DFT (PBEsol) run on GaAlB2N4 (space group Cm, No. 8), -1.5% uniaxial strain along [001] finished: lattice constant a = 10.49 Å, lattice constant b = 2.837 Å, lattice constant c = 4.940 Å, density = 4.416 g/cm³, mean distance to the nearest neighbour = 1.662 Å, shortest distance from B to its first shell of neighbours = 1.509 Å
rev-vdW-DF2 run on PbTi2GeO6 (space group P4mm) finished: lattice constant a = 3.807 Å, lattice constant c = 8.984 Å, density = 6.014 g/cm³, mean distance to the nearest neighbour = 1.956 Å
DFT (LDA) run on intermetallic AgCu2Sn (space group Pm, No. 6), +1.6% uniaxial strain along [010] finished: lattice constant a = 4.783 Å, lattice constant b = 4.392 Å, lattice constant c = 5.662 Å, density = 9.877 g/cm³, mean distance to the nearest neighbour = 2.635 Å, shortest distance from Cu to its first shell of neighbours = 2.567 Å
DFT (r2SCAN) run on lead zirconium tin oxide (Pb3ZrSn2O9) (space group Pmm2, No. 25), -0.5% biaxial strain in the (001) plane finished: lattice constant a = 4.087 Å, lattice constant b = 12.22 Å, lattice constant c = 4.192 Å, density = 8.682 g/cm³, mean distance to the nearest neighbour = 2.129 Å, shortest distance from O to its first shell of neighbours = 1.974 Å
DFT (PBE) run on ilmenite-type lithium niobate finished: lattice constant a = 5.242 Å, lattice constant c = 14.43 Å, density = 4.291 g/cm³, mean distance to the nearest neighbour = 1.947 Å [measured: a = 5.212, c = 14.356 Å (diffraction); LiNbO3 (R3c): density = 4.6 g/cm³]
DFT (PBE) run on Hf2Zr2CN3 (space group R-3m, No. 166), +3% biaxial strain in the (0001) plane finished: lattice constant a = 3.348 Å, lattice constant c = 31.22 Å, density = 9.752 g/cm³, mean distance to the nearest neighbour = 2.302 Å, shortest distance from C to its first shell of neighbours = 2.327 Å, longest distance from C to its first shell of neighbours = 2.327 Å
DFT (PBEsol) run on rock salt iron(II) oxide, +2.4% biaxial strain in the (111) plane finished: lattice constant a = 4.263 Å, density = 6.171 g/cm³, mean distance to the nearest neighbour = 2.132 Å, shortest distance from Fe to its first shell of neighbours = 2.132 Å, longest distance from Fe to its first shell of neighbours = 2.132 Å, strain normal to the (111) plane = -3.320 % [measured: FeO (wüstite, Fm-3m): a = 4.323 Å (stoichiometric, made at high pressure); unstrained FeO (wüstite, Fm-3m): density = 5.9 g/cm³]
DFT (PBE) run on SrCaSTe (space group R3m, No. 160), +1% uniaxial strain along [0001] finished: lattice constant a = 4.372 Å, lattice constant c = 21.93 Å, density = 3.942 g/cm³, mean distance to the nearest neighbour = 3.042 Å, shortest distance from S to its first shell of neighbours = 2.978 Å, longest distance from S to its first shell of neighbours = 3.057 Å
PBE+D3(BJ) run on VAsF (space group P3m1, No. 156) finished: lattice constant a = 2.782 Å, lattice constant c = 18.97 Å, density = 5.676 g/cm³, mean distance to the nearest neighbour = 2.248 Å
DFT (r2SCAN) run on vanadium niobium oxide (VNbO4) (space group Cmmm, No. 65), at 10 GPa finished: lattice constant a = 6.485 Å, lattice constant b = 6.558 Å, lattice constant c = 2.985 Å, density = 5.438 g/cm³, mean distance to the nearest neighbour = 1.966 Å, mean distance from the V site to its 6 nearest neighbours = 1.972 Å
DFT (PBEsol) run on zinc aluminum gallium selenide (ZnAlGaSe4) (space group I-4, No. 82) finished: lattice constant a = 5.504 Å, lattice constant c = 10.88 Å, density = 4.815 g/cm³, mean distance to the nearest neighbour = 2.415 Å
DFT (PBEsol) run on cinnabar-type mercury telluride finished: lattice constant a = 4.517 Å, lattice constant c = 10.17 Å, density = 9.102 g/cm³, mean distance to the nearest neighbour = 2.743 Å, shortest distance from Hg to its first shell of neighbours = 2.743 Å, longest distance from Hg to its first shell of neighbours = 3.092 Å [measured: HgTe (zincblende, F-43m): density = 8.21 g/cm³]
DFT (PBE) run on MgV6As3P (space group P-6m2, No. 187) finished: lattice constant a = 7.494 Å, lattice constant c = 3.338 Å
r2SCAN+D3(BJ) run on cubic ruthenium tetroxide, +2.4% biaxial strain in the (111) plane finished: lattice constant a = 8.440 Å, density = 3.651 g/cm³, mean distance to the nearest neighbour = 1.689 Å, shortest distance from Ru to its first shell of neighbours = 1.688 Å, longest distance from Ru to its first shell of neighbours = 1.689 Å, strain normal to the (111) plane = -1.293 % [measured: unstrained RuO4 (monoclinic, C2/c): density = 3.29 g/cm³ (relative density)]
DFT (PBEsol) run on zirconium molybdenum nitride (ZrMoN2) (space group P-3m1, No. 164) finished: lattice constant a = 2.936 Å, lattice constant c = 5.808 Å, density = 8.244 g/cm³, mean distance to the nearest neighbour = 2.206 Å
DFT (PBEsol) run on Al3As2Sb (space group Imm2), +1% uniaxial strain along [010] finished: lattice constant a = 4.133 Å, lattice constant b = 12.52 Å, lattice constant c = 5.805 Å, density = 3.900 g/cm³, mean distance to the nearest neighbour = 2.497 Å, shortest distance from As to its first shell of neighbours = 2.470 Å
DFT (PBE) run on NaInF4 (space group R-3m) finished: lattice constant a = 3.884 Å, lattice constant c = 18.46 Å, density = 4.416 g/cm³, mean distance to the nearest neighbour = 2.209 Å
DFT (LDA) run on MgBe2P2 (space group P-3m1), -1.6% uniaxial strain along [11-20] finished: lattice constant a = 3.596 Å, lattice constant c = 6.146 Å, density = 2.541 g/cm³, mean distance to the nearest neighbour = 2.258 Å, shortest distance from Be to its first shell of neighbours = 2.165 Å, longest distance from Be to its first shell of neighbours = 2.206 Å [measured: unstrained MgBe2P2 (P-3m1): a = 3.65, c = 6.222 Å (Guinier X-ray powder diffraction)]
DFT (r2SCAN) run on yttrium scandium aluminum nitride (YSc3AlN5) (space group Cm, No. 8) finished: lattice constant a = 10.58 Å, lattice constant b = 3.197 Å, lattice constant c = 7.841 Å, density = 4.609 g/cm³, mean distance to the nearest neighbour = 2.172 Å, β of the conventional cell = 119.4 °
DFT (PBEsol) run on MnP-type nickel monosilicide, -0.5% uniaxial strain along [010] finished: lattice constant a = 5.149 Å, lattice constant b = 3.299 Å, lattice constant c = 5.562 Å, density = 6.101 g/cm³, mean distance to the nearest neighbour = 2.266 Å, shortest distance from Ni to its first shell of neighbours = 2.266 Å [measured: NiSi (Pnma): a = 5.18, b = 3.34, c = 5.62 Å (diffraction, on the paper's own axes); unstrained NiSi (B31 (MnP type), Pnma): density = 5.86 g/cm³]
DFT (PBE) run on cobalt nickel silicide (Co3Ni5Si8) (space group Pm, No. 6) finished: lattice constant a = 5.256 Å, lattice constant b = 3.158 Å, lattice constant c = 11.59 Å, density = 5.997 g/cm³, mean distance to the nearest neighbour = 2.283 Å, β of the conventional cell = 90.06 °
DFT (PBEsol) run on hafnium titanium sulfide (HfTiS4) (space group P2_1/m, No. 11) finished: lattice constant a = 6.764 Å, lattice constant b = 3.643 Å, lattice constant c = 9.159 Å, density = 5.407 g/cm³, mean distance to the nearest neighbour = 2.466 Å, β of the conventional cell = 105.2 °
DFT (PBE) run on rock-salt SrTe (space group Fm-3m) finished: lattice constant a = 6.723 Å, density = 4.704 g/cm³, mean distance to the nearest neighbour = 3.362 Å, shortest distance from Sr to its first shell of neighbours = 3.362 Å, longest distance from Sr to its first shell of neighbours = 3.362 Å [measured: a = 6.65 Å (rock salt), density = 4.83 g/cm³ (rock-salt)]
DFT (PBEsol) run on MgFeClBr3, sheet finished: lattice constant a = 3.673 Å, lattice constant b = 6.431 Å, mean distance to the nearest neighbour = 2.536 Å, height between the outermost atoms = 3.012 Å, shortest distance from Fe to its first shell of neighbours = 2.481 Å, longest distance from Fe to its first shell of neighbours = 2.594 Å
DFT (PBE) run on PbSi4C5 (space group R3m), -1% uniaxial strain along [0001] finished: lattice constant a = 3.223 Å, lattice constant c = 39.57 Å, density = 5.311 g/cm³, mean distance to the nearest neighbour = 1.903 Å, shortest distance from Si to its first shell of neighbours = 1.825 Å, longest distance from Si to its first shell of neighbours = 1.957 Å
DFT (PBEsol) run on L12 Pt3Zn (space group Pm-3m) finished: lattice constant a = 3.875 Å, density = 18.57 g/cm³, mean distance to the nearest neighbour = 2.740 Å, shortest distance from Pt to its first shell of neighbours = 2.740 Å, longest distance from Pt to its first shell of neighbours = 2.740 Å [measured: a = 3.89 Å (L1_2, stable below about 800 C)]
DFT (PBE) run on lithium nickel zirconium oxide (Li2NiZrO4) (space group C2/m, No. 12) finished: lattice constant a = 10.07 Å, lattice constant b = 3.140 Å, lattice constant c = 5.172 Å, density = 4.695 g/cm³, mean distance to the nearest neighbour = 2.058 Å, β of the conventional cell = 99.81 °
PBE+D3(BJ) run on Cd2SnZnO4 (space group Pmm2), -1.5% uniaxial strain along [001] finished: lattice constant a = 3.579 Å, lattice constant b = 7.467 Å, lattice constant c = 4.641 Å, density = 6.332 g/cm³, mean distance to the nearest neighbour = 2.068 Å, shortest distance from Cd to its first shell of neighbours = 2.157 Å
DFT (PBE) run on tetragonal perovskite BTO finished: lattice constant a = 3.991 Å, density = 5.813 g/cm³, mean distance to the nearest neighbour = 2.092 Å, shortest distance from O to its first shell of neighbours = 1.823 Å, longest distance from O to its first shell of neighbours = 2.005 Å [measured: a = 3.98, c = 4.018 Å (tetragonal), density = 6 g/cm³ (300 K)]
DFT (PBEsol) run on BaSrHgAs2 (space group P3m1), +1.5% uniaxial strain along [1-100] finished: lattice constant a = 4.650 Å, lattice constant c = 8.060 Å, density = 6.399 g/cm³, mean distance to the nearest neighbour = 2.990 Å, shortest distance from Sr to its first shell of neighbours = 3.044 Å, longest distance from Sr to its first shell of neighbours = 3.680 Å
DFT (PBEsol) run on barium monosilicide (space group Cmcm, No. 63), +1.5% biaxial strain in the (001) plane finished: lattice constant a = 5.055 Å, lattice constant b = 12.14 Å, lattice constant c = 4.064 Å, density = 4.405 g/cm³, mean distance to the nearest neighbour = 2.930 Å, shortest distance from Ba to its first shell of neighbours = 3.392 Å [measured: BaSi (Cmcm): a = 5.028, b = 11.929, c = 4.131 Å (diffraction, on the paper's own axes); unstrained BaSi (Cmcm): density = 4.433 g/cm³ (X-ray)]
DFT (PBE) run on indium gallium aluminum nitride (InGaAl2N4) (space group P-42m, No. 111) finished: lattice constant a = 4.598 Å, lattice constant c = 4.593 Å, density = 5.037 g/cm³, mean distance to the nearest neighbour = 1.960 Å, shortest distance from In to its first shell of neighbours = 2.129 Å, longest distance from In to its first shell of neighbours = 2.129 Å